When Ti3NiAgAl (space group I4/mmm) is calculated with DFT (PBEsol), the formation energy is -0.20 eV/atom. We ran PET-OMat-S (machine-learned potential) on ZnGa2SeTe3 (space group P1) and found that its formation energy is -0.44 eV/atom. We ran BEEF-vdW on Ca3MgTi4O12 (space group Pm) and found that its formation energy is -3.14 eV/atom. We ran r2SCAN meta-GGA on ordered ScSi0.25Ge0.75 (space group Cm) and found that its formation energy is -0.89 eV/atom. When CeTi2O6 (C2/m) is measured, the formation enthalpy is -2949 kJ/mol (298 K, oxide melt drop solution calorimetry). When CeTi2O6 (space group P-31m) is calculated with r2SCAN+rVV10, the formation energy is -3.47 eV/atom. When Ta4InSe4S4 (space group F-43m) is calculated with PET-MAD-S 1.6 (machine-learned potential), the formation energy is -1.03 eV/atom. When Cs3Rb2CuBi2 (space group R-3m) is calculated with DFT (PBEsol), the formation energy is -0.31 eV/atom. We ran PET-MAD-S 1.6 (machine-learned potential) on Ti2TaGe (space group P4/mmm) and found that its formation energy is -0.38 eV/atom. We ran HSE06 hybrid DFT on Ta2WMo8 (space group C2/m) (remark: doubtful: it includes the strain energy of another functional's geometry) and found that its formation energy is -0.09 eV/atom. When ZrTiCu (space group P4/nmm) is calculated with TM (remark: doubtful: it includes the strain energy of another functional's geometry), the formation energy is -0.10 eV/atom. When Mg3Tl4Al2 (space group C2/m) is calculated with r2SCAN meta-GGA, the formation energy is 0.14 eV/atom. When HfTi2Fe3Ir3Ga3 (space group Imm2) is calculated with r2SCAN meta-GGA, the formation energy is -0.57 eV/atom. Experimentally, Cu2SnS3 (phase not stated) has a formation enthalpy of -263.79 kJ/mol (298 K, from measured reaction enthalpy plus reference data). We ran r2SCAN+SOC on dicopper tin trisulfide (space group Fdd2) (remark: doubtful: it includes the strain energy of another functional's geometry) and found that its formation energy is -0.44 eV/atom. When TiNb2N3 (space group P-6m2) is calculated with DFT (PBEsol), the formation energy is -1.54 eV/atom. When a sheet of RhNi3Se8 (space group P-3m1) (number of layers: 1) is calculated with DFT-LDA (remark: doubtful: it includes the strain energy of another functional's geometry), the formation energy is -0.13 eV/atom. We ran DFT (PBEsol) on CN (space group Pnnm) and found that its formation energy is 0.18 eV/atom. When CdZn4SeTe4 (space group R3m) is calculated with DFT-LDA (remark: doubtful: it includes the strain energy of another functional's geometry), the formation energy is -0.28 eV/atom. Experiment gives KS (P-62m) a formation enthalpy of -432 kJ/mol for K2S2 (powder, 298.15 K, National Bureau of Standards selected value from evaluated thermochemical measurements). We ran PET-OMAD-S (machine-learned potential) on dipotassium disulfide (space group P-62m) and found that its formation energy is -0.96 eV/atom. We ran SevenNet-l3i5 (machine-learned potential) on YSc3Pd8Cu4 (space group Immm) and found that its formation energy is -0.68 eV/atom. We ran optB88-vdW on ordered W0.6Mo0.4 (space group Fmmm) (remark: doubtful: it includes the strain energy of another functional's geometry) and found that its formation energy is 0.00 eV/atom. We ran HSE06 hybrid DFT on Co4Pt6Ni2CuAu3 (space group P1) (remark: doubtful: it includes the strain energy of another functional's geometry) and found that its formation energy is -0.19 eV/atom. We ran rVV10 on Pt4SeS5Te2 (space group P1) and found that its formation energy is -0.39 eV/atom. When Mg3Pd2In (space group P4/mmm) is calculated with DFT-LDA (remark: doubtful: it includes the strain energy of another functional's geometry), the formation energy is -0.55 eV/atom. We ran r2SCAN meta-GGA on MgAgInSe3 (space group Cm) and found that its formation energy is -0.83 eV/atom.